First-principles data

formula  space group  case  method  remark  result  measured
CdI2-type CoI2  -  -  rVV10  not the ground state; doubtful  density of states within about 0.2 eV of the Fermi level 0.926 states/eV per atom  -
tetragonal TiMoAl6  P4/mmm, tetragonal  (001) in-plane biaxial strain of -2.4%  PET-OMAD-S (machine-learned potential)  -  energy relative to the unstrained cell 16.55 meV/atom; mean in-plane stress, positive in tension -7.649 GPa  -
monoclinic K3TaNb2O9  Cm, monoclinic  (001) plane strained biaxially by +3%, remaining dimensions unchanged  DFT (PBEsol)  -  computed band gap 2.28 eV  -
tetragonal WNbGe2Si2  P4mm, tetragonal  -  DFT (PBE)  -  density 8.783 g/cm³; mean distance to the nearest neighbour 2.685 Å; lattice constant a 3.310 Å; lattice constant c 8.249 Å; mean distance from the Nb site to its 10 nearest neighbours 2.733 Å  -
tetragonal K3VBi2O9  P4/mmm, tetragonal  -  DFT (PBEsol)  -  volume 13.7 Å³/atom  -
AlB2P3  P-6m2  -  PBE+D3(BJ)  -  density 2.546 g/cm³; mean distance to the nearest neighbour 2.006 Å; lattice constant a 3.225 Å; mean distance from the P site to its 3 nearest neighbours 2.035 Å  -
SnSe  -  two-dimensional structure, both in-plane lattice constants changed by -1%  DFT (PBE)  doubtful: the k-points may have missed a band edge, or a crossing of bands  electron affinity 3.28 eV  -
beta-Si3N4  -  (10-10) in-plane biaxial strain of -1.5%  GFN1-xTB (tight binding)  -  volume 11.1 Å³/atom  unstrained Si3N4 (P63/m): volume 10.39 Å³/atom (150 K, diffraction)